DFT results

tetragonal perovskite SRO in I4/mcm by PBEsol → density of electronic states g(E) within roughly 0.2 eV on either side of the Fermi level 1.114 states/eV per atom, largest on-site spin moment 0.000 μ_B; vs measured: SrRuO3 (Pnma): ordered moment = 1.4 μB (for Ru, neutron powder diffraction)
indium bismuthide in Immm, +1% strain applied along the [100] axis by r²SCAN → density of electronic states g(E) within roughly 0.2 eV on either side of the Fermi level 0.397 states/eV per atom, mean Fermi velocity ⟨v_F⟩ 12.38 10⁵ m/s
ordered Hf0.75Ti0.25N in Pm-3m by AM05 → density of electronic states g(E) within roughly 0.2 eV on either side of the Fermi level 0.362 states/eV per atom
FeCoNi2B4 in Pm by PBE → density of electronic states g(E) within roughly 0.2 eV on either side of the Fermi level 0.443 states/eV per atom
TaNb3CN3 in Pmm2, -1% uniaxial strain along [001] by rVV10 → density of electronic states g(E) within roughly 0.2 eV on either side of the Fermi level 0.367 states/eV per atom
Ni2GaAs in Pmn21, +1% strain applied along the [010] axis by PBE → density of electronic states g(E) within roughly 0.2 eV on either side of the Fermi level 0.389 states/eV per atom, strain energy 0.400 meV atom⁻¹, applied uniaxial stress (σ > 0 for tension) 0.955 GPa
hexagonal close-packed silver by vdW-DF → density of electronic states g(E) within roughly 0.2 eV on either side of the Fermi level 0.279 states/eV per atom, mean Fermi velocity ⟨v_F⟩ 14.21 10⁵ m/s
MgGa2P2 in R-3m, lattice parameters set to MgGa2As2 values by LDA → density of electronic states g(E) within roughly 0.2 eV on either side of the Fermi level 0.092 states/eV per atom
TaNbP2 in P-6m2 by r2SCAN+rVV10 → density of electronic states g(E) within roughly 0.2 eV on either side of the Fermi level 0.152 states/eV per atom, mean Fermi velocity ⟨v_F⟩ 4.203 10⁵ m/s
delta′-NbN in P63/mmc by optB88-vdW → density of electronic states g(E) within roughly 0.2 eV on either side of the Fermi level 0.324 states/eV per atom, mean Fermi velocity ⟨v_F⟩ 3.997 10⁵ m/s, isotropic shear modulus μ (Hill approximation) 173.9 GPa, Young's modulus (Voigt–Reuss–Hill average) 439.3 GPa, second-order elastic constant C11 455.6 GPa, second-order elastic constant C12 257.8 GPa; vs measured: NbN (hexagonal): Young's modulus = 480 GPa; NbN (phase not stated): shear modulus = 156 GPa (isotropic average)
ThCo2Sn2 in P4/nmm, ferromagnetic configuration by PBEsol → density of electronic states g(E) within roughly 0.2 eV on either side of the Fermi level 0.889 states/eV per atom, spin polarization near E_F 2.57 %, largest on-site spin moment 0.668 μ_B
C40 TaSi2 in P6222 by LDA (VWN) → density of electronic states g(E) within roughly 0.2 eV on either side of the Fermi level 0.367 states/eV per atom